Calculated properties

* V3Ru4Zn (space group R-3m): r2SCAN meta-GGA lattice parameter a 4.217 Å, lattice parameter c 20.67 Å, calculated density 9.742 g/cm^3, mean nearest-neighbour distance 2.544 Å
* GaHf₂C (space group R3m), under 4 GPa: r2SCAN meta-GGA lattice parameter a 3.239 Å, lattice parameter c 20.93 Å, calculated density 11.50 g/cm^3, mean nearest-neighbour distance 2.410 Å, distance from hafnium to the closest atom in its first coordination shell 2.229 Å, distance from hafnium to the furthest atom in its first coordination sphere 2.267 Å
* CuH (copper hydride) (space group P6₃mc): DFT (PBEsol) lattice parameter a 2.826 Å, lattice parameter c 4.508 Å, calculated density 6.878 g/cm^3, mean nearest-neighbour distance 1.717 Å, distance from copper to the closest atom in its first coordination shell 1.717 Å, distance from copper to the furthest atom in its first coordination sphere 1.720 Å [observed: a = 2.89, c = 4.61 Å (wurtzite, X-ray and neutron diffraction), density 6.38 g/cm³ (wurtzite (B4))]
* Sc₄P₂SbAsO₁₆ (space group Immm): r2SCAN meta-GGA lattice parameter a 6.362 Å, b 6.678 Å, lattice parameter c 11.72 Å, calculated density 4.633 g/cm^3, mean nearest-neighbour distance 1.811 Å, distance from antimony to the closest atom in its first coordination shell 1.895 Å
* Al₂YLaO₆ (space group Imm2), -1.6% uniaxial deformation along [100]: r2SCAN meta-GGA lattice parameter a 5.212 Å, b 7.520 Å, lattice parameter c 5.328 Å, calculated density 6.008 g/cm^3, mean nearest-neighbour distance 1.977 Å, distance from aluminum to the closest atom in its first coordination shell 1.879 Å
* rutile nickel fluoride (space group P4₂/mnm): r2SCAN meta-GGA lattice parameter a 4.644 Å, lattice parameter c 3.063 Å, calculated density 4.861 g/cm^3, mean nearest-neighbour distance 1.988 Å [observed: a = 4.65, c = 3.084 Å (diffraction), density 4.7 g/cm³ (298 K)]
* Cr₄BC (space group I422), ε_biax = -0.8% in the (001) plane: r2SCAN meta-GGA lattice parameter a 4.990 Å, lattice parameter c 4.296 Å, calculated density 7.166 g/cm^3, mean nearest-neighbour distance 2.145 Å, distance from chromium to the closest atom in its first coordination shell 2.145 Å, distance from chromium to the furthest atom in its first coordination sphere 2.723 Å
* MoRu2 (space group C2/m), +3% uniaxial strain along [100]: r2SCAN meta-GGA lattice parameter a 10.27 Å, b 2.710 Å, lattice parameter c 6.413 Å, calculated density 11.46 g/cm^3, mean nearest-neighbour distance 2.657 Å, distance from ruthenium to the closest atom in its first coordination shell 2.640 Å
* Ga4N2PAs (space group Cm): r2SCAN meta-GGA lattice parameter a 13.35 Å, b 3.544 Å, lattice parameter c 6.169 Å, calculated density 5.297 g/cm^3, mean nearest-neighbour distance 2.081 Å, conventional-cell β 117.5 deg
* Sn₃Se₂Te (space group P3̄m1), relaxed from P3̄m1: r2SCAN+rVV10 lattice parameter a 4.325 Å, lattice parameter c 10.54 Å, calculated density 6.242 g/cm^3, mean nearest-neighbour distance 3.031 Å, shortest Sn–X distance (X any atom) 3.009 Å
* Cu₃TlSe₂ (space group C2/m): r2SCAN meta-GGA lattice parameter a 14.90 Å, b 3.907 Å, lattice parameter c 8.648 Å, calculated density 7.780 g/cm^3, mean nearest-neighbour distance 2.550 Å, conventional-cell β 110.3 deg
* VCsSe₂ (space group C2/c), moments aligned ferromagnetically: DFT (PBEsol) lattice parameter a 7.562 Å, b 12.64 Å, lattice parameter c 5.737 Å, calculated density 4.461 g/cm^3, mean nearest-neighbour distance 2.674 Å, conventional-cell β 111.9 deg
* Sr₄SbAsBr₂ (space group I4̄m2): r2SCAN meta-GGA lattice parameter a 6.432 Å, lattice parameter c 13.49 Å, calculated density 4.208 g/cm^3, mean nearest-neighbour distance 3.154 Å
* IrSb (space group P63/mmc): r2SCAN meta-GGA lattice parameter a 4.028 Å, lattice parameter c 5.559 Å, calculated density 13.35 g/cm^3, mean nearest-neighbour distance 2.709 Å, shortest Ir–X distance (X any atom) 2.709 Å [observed: a = 3.98 Å (NiAs type)]
* Ac₂ZnO₄ (space group I4/mmm), ε_biax = +0.5% in the (001) plane: HSE06 hybrid DFT lattice parameter a 3.980 Å, lattice parameter c 13.17 Å, calculated density 9.286 g/cm^3, mean nearest-neighbour distance 2.221 Å, distance from oxygen to the closest atom in its first coordination shell 1.990 Å, distance from oxygen to the furthest atom in its first coordination sphere 2.442 Å
* Co₂Fe₄Ti₇ (space group C2/m), under 12 GPa: DFT (PBEsol) lattice parameter a 8.369 Å, b 4.743 Å, lattice parameter c 8.529 Å, calculated density 7.035 g/cm^3, mean nearest-neighbour distance 2.401 Å, distance from iron to the closest atom in its first coordination shell 2.317 Å